DFT results

At the r²SCAN level, Na2SnZrSe3S [Pm] shows a volume per atom of 24 A^3/atom.
At the HSE06 level, trigonal YScZr [P3m1, no. 156] shows a volume per atom of 27 A^3/atom.
At the HSE12s level, Al2PSb [C2/m] shows a volume per atom of 19 A^3/atom.
At the r²SCAN level, orthorhombic TaAlIr3 [Cmcm, no. 63] shows a volume per atom of 15 A^3/atom.
According to SevenNet-0 (machine-learned potential), orthorhombic CaB2Te4 [Cccm, no. 66] has a volume per atom of 27 A^3/atom.
In experiments on TiZn2 (P63/mmc), the volume is 15.19 Å³/atom (diffraction). According to r²SCAN, trigonal TiZn2 [P-3m1, no. 164] has a volume per atom of 15 A^3/atom.
At the r²SCAN level, monoclinic YLu3Sb2Se2 [Cm, no. 8] shows a volume per atom of 25 A^3/atom.
At the PBEsol level, orthorhombic CaCu2O4 [Pmna, no. 53] shows a volume per atom of 12 A^3/atom.
According to PET-MAD-S 1.6+D3(BJ) (machine-learned potential), hexagonal Na2AgCuTe2 [P-6m2, no. 187] has a volume per atom of 24 A^3/atom.
According to PET-OMat-S (machine-learned potential), trigonal Sc2CdGa3 [P3m1, no. 156] has a volume per atom of 19 A^3/atom.
When CuInS2 (I-42d) is measured, the volume is 21.22 Å³/atom (diffraction). According to r²SCAN, CuInS2 [R3m] has a volume per atom of 21 A^3/atom.
At the LDA+U level, Li2GaScO4 [I-4] shows a volume per atom of 11 A^3/atom.